Simulation summary

Cu7Ga (P2/m) by AM05 -> density of states at the Fermi level 0.303 states/eV per atom
Mg2SSe (R-3m) by GGA-PBE -> volume 19 Å³/atom
MgZnSbI (P3m1) by SevenNet-0 (machine-learned potential) (remark: doubtful: it relaxed to a cell whose proportions differ from the given one's by over 8%) -> lowest optical phonon at the zone centre (negative if imaginary) 28.03 cm⁻¹
magnesium metatitanate (Pm3̄m) by WC (remark: doubtful) -> hole mass (harmonic mean over directions) 1.387 m_e
ordered Hf₀.₅Zr₀.₅ (P6̄m2), pressurized to 6 GPa by PET-OMAD-S (machine-learned potential) -> volume 21 Å³/atom
TlInSeTe (Ima2), +2% biaxial strain parallel to (010) by GGA-PBE -> hole mass (harmonic mean over directions) 0.357 m_e, energy relative to the unstrained cell 3.233 meV/atom, mean in-plane stress, positive in tension 0.760 GPa
Fe₂Co₃PtNi₆ (Pm) by SevenNet-0 (machine-learned potential) (remark: without LO-TO splitting) -> highest zone-center phonon frequency 261 cm-1
ScNi₆AsP₃ (P6̄m2), uniaxial strain ε = +1.2% along [0001] by GGA-PBE -> mean transverse strain -0.371 %
LiBeN (P21/c) by HSEsol -> computed band gap 3.8 eV
Bi₄Sb₂Se₉, freestanding sheet by HSE -> ionization energy 5.9 eV
ordered Mg₀.₅Cd₀.₅Se (P6₃mc), same cell size and shape as MgZnSe₂ by GGA-PBEsol -> computed band gap 1.4 eV
Pt₂CuAl (P4/mmm), uniaxial strain ε = +3.6% along [001] by LDA (remark: without LO-TO splitting) -> highest zone-center phonon frequency 260 cm-1
wurtzite zinc(II) selenide by Stillinger-Weber (force field) -> volume 23 Å³/atom; vs experiment: volume = 22.39 Å³/atom (diffraction)
InAl3P2As2 (Pm), +2.4% biaxial strain in the (001) plane by HSE -> computed band gap 1.8 eV
ordered In₀.₇₅Ga₀.₂₅P (P4̄m2), -1.6% biaxial strain parallel to (001) by GFN1-xTB (tight binding) -> volume 25 Å³/atom
ordered AlP₀.₇₅As₀.₂₅ (R3m), uniaxial strain ε = +1% along [112̄0] by WC -> hole mass (harmonic mean over directions) 0.367 m_e